First-principles data

* MgAgSb in P-62m: DFT (r2SCAN) cell volume per atom 22.5 Å^3/atom [expt.: MgAgSb (I-4c2): volume 22.27 Å³/atom (diffraction)]
* KSbO₃ in I2₁3, No. 199: hybrid DFT (HSE06) computed Eg^dir 4.49 eV
* NaBa₂CuO₃ in P4/mmm, No. 123: DFT (r2SCAN) formation energy from the elements -2.03 eV atom⁻¹
* Ta₂Se in P4/nmm, No. 129: optB86b-vdW ρ 12.91 g cm⁻³, E_compound − E_competing phases -21 meV per atom, density of states at the Fermi level 0.69 per eV per atom
* LiTaOF₄ in I4̄, No. 82: r2SCAN+rVV10 net spin moment 0.00 μ_B/atom
* AcBiOTe₂ in R3̄m, No. 166: hybrid DFT (HSE06) computed Eg^dir 1.47 eV
* NaCuBe2O4 in C2/m: r2SCAN+rVV10 shear modulus 47 GPa, Young's modulus of elasticity 119 GPa
* NaCa₇ in Im3̄m, No. 229: DFT (r2SCAN) cell volume per atom 42.6 Å^3/atom
* LiCuP2N4 in I-4: DFT (r2SCAN) net spin moment 0.00 μ_B/atom
* Mn₂CrO₆ in P1̄, No. 2: r2SCAN+U cell volume per atom 9.8 Å^3/atom
* PbBiO₂F in P4/nmm, No. 129: hybrid DFT (HSE06) computed Eg^dir 2.53 eV
* Ba₃AsTe in Fddd, No. 70: DFT (r2SCAN) maximum local moment m_max 0.04 μ_B, μ_0M_s 0.05 T, absolute spin polarisation at the Fermi level 34 %, E(lowest non-FM order) − E(FM) 27 meV per magnetic atom